{"compound": "GaAlN2", "space_group": "C2/m, No. 12", "method": "DFT-PBEsol", "formation enthalpy [eV atom⁻¹]": -0.9}
{"compound": "TaSbO5", "space_group": "P1", "system": "P1 order with 67% unlike pairs", "method": "BLYP", "remark": "doubtful: it includes the strain energy of another functional's geometry", "formation enthalpy [eV atom⁻¹]": -2.1}
{"compound": "InGaS2", "space_group": "P-6m2, No. 187", "method": "optB88-vdW", "formation enthalpy [eV atom⁻¹]": -0.7}
{"compound": "B2 CaCd", "space_group": "Pm-3m", "method": "PET-OMat-S (machine-learned potential)", "formation enthalpy [eV atom⁻¹]": -0.4}
{"compound": "ErYHgCd", "space_group": "F-43m, No. 216", "method": "DFT-PBEsol", "formation enthalpy [eV atom⁻¹]": -0.5}
{"compound": "GeSb2S4", "space_group": "I-4m2", "method": "LAK", "formation enthalpy [eV atom⁻¹]": -0.1}
{"compound": "Sr2GaTaO6", "space_group": "C2/m, No. 12", "method": "DFT-PBE", "formation enthalpy [eV atom⁻¹]": -2.8}
{"compound": "PtSi", "space_group": "P6_3mc, No. 186", "method": "MS2", "remark": "doubtful: it includes the strain energy of another functional's geometry", "formation enthalpy [eV atom⁻¹]": -0.1, "experimental value": "PtSi (Pnma): formation enthalpy -120 kJ/mol (298.15 K)"}
{"compound": "MnFe2PdNi8", "space_group": "Pmmm, No. 47", "method": "MACE-MPA-0 (machine-learned potential)", "formation enthalpy [eV atom⁻¹]": -0.1}
{"compound": "GeBi2STe3", "space_group": "R3m, No. 160", "method": "DFT (LDA)", "formation enthalpy [eV atom⁻¹]": -0.2}
{"compound": "CeNiAs", "space_group": "P6_3/mmc, No. 194", "method": "DFT-PBEsol", "formation enthalpy [eV atom⁻¹]": -1.0}
{"compound": "Al4Te2SeS", "space_group": "Pm", "method": "DFT (LDA)", "remark": "doubtful: it includes the strain energy of another functional's geometry", "formation enthalpy [eV atom⁻¹]": -0.5}
{"compound": "InGa3S4", "space_group": "P3m1", "method": "rVV10", "formation enthalpy [eV atom⁻¹]": -0.7}
{"compound": "In3PAsSb", "space_group": "Cm, No. 8", "method": "SevenNet-0 (machine-learned potential)", "formation enthalpy [eV atom⁻¹]": -0.2}
{"compound": "WSSe", "space_group": "P-3m1, No. 164", "method": "vdW-DF-cx", "formation enthalpy [eV atom⁻¹]": -0.8}
{"compound": "BiSbS2", "space_group": "P3m1, No. 156", "method": "PBE+D3(BJ)", "formation enthalpy [eV atom⁻¹]": -0.4}
{"compound": "Ge2SbGaTe5", "space_group": "P3m1, No. 156", "method": "vdW-DF-C09", "remark": "doubtful: it includes the strain energy of another functional's geometry", "formation enthalpy [eV atom⁻¹]": -0.2}
{"compound": "AuYTe2", "space_group": "R3m, No. 160", "method": "PW91", "formation enthalpy [eV atom⁻¹]": -0.8}
{"compound": "CaIn2SiGe", "space_group": "I4mm, No. 107", "method": "SevenNet-0 (machine-learned potential)", "formation enthalpy [eV atom⁻¹]": -0.1}
{"compound": "Ga5SbN4As2", "space_group": "P3m1, No. 156", "method": "TPSS", "remark": "doubtful: it includes the strain energy of another functional's geometry", "formation enthalpy [eV atom⁻¹]": -0.2}
{"compound": "BaLa3As3S", "space_group": "P-6m2, No. 187", "method": "PET-OMat-S (machine-learned potential)", "formation enthalpy [eV atom⁻¹]": -1.4}
{"compound": "TiPt2PdSi4", "space_group": "Pm, No. 6", "method": "AM05", "remark": "doubtful: it includes the strain energy of another functional's geometry", "formation enthalpy [eV atom⁻¹]": -0.6}
{"compound": "Ga4AlN5", "space_group": "R-3m, No. 166", "method": "BLYP", "formation enthalpy [eV atom⁻¹]": -0.2}
{"compound": "Ni3Ag3Sn2", "space_group": "Pm, No. 6", "method": "PET-OMat-S (machine-learned potential)", "formation enthalpy [eV atom⁻¹]": 0.1}
{"compound": "HfNb5N6", "space_group": "C2/m, No. 12", "method": "SevenNet-0 (machine-learned potential)", "formation enthalpy [eV atom⁻¹]": -1.2}
{"compound": "PbCdSe2", "space_group": "P4/mmm, No. 123", "method": "PET-OMAD-S (machine-learned potential)", "formation enthalpy [eV atom⁻¹]": -0.4}
{"compound": "CrHfCN", "space_group": "R3m, No. 160", "method": "DFT-PBEsol", "remark": "not the ground state", "formation enthalpy [eV atom⁻¹]": -0.8}
{"compound": "MnCoPt2O6", "space_group": "Cmmm, No. 65", "method": "PBE+U", "formation enthalpy [eV atom⁻¹]": -1.3}
{"compound": "Tl2Ni2O3F2", "space_group": "C2/m, No. 12", "method": "PBE+U", "formation enthalpy [eV atom⁻¹]": -1.3}
{"compound": "Nb4TaC2N3", "space_group": "P-6m2, No. 187", "method": "DFT-PBEsol", "formation enthalpy [eV atom⁻¹]": -0.9}
{"compound": "Ga5InAs6", "space_group": "Pmm2, No. 25", "method": "PET-OMAD-S (machine-learned potential)", "formation enthalpy [eV atom⁻¹]": -0.3}
{"compound": "TaVP2", "space_group": "Imm2, No. 44", "method": "DFT-PBE", "formation enthalpy [eV atom⁻¹]": -0.9}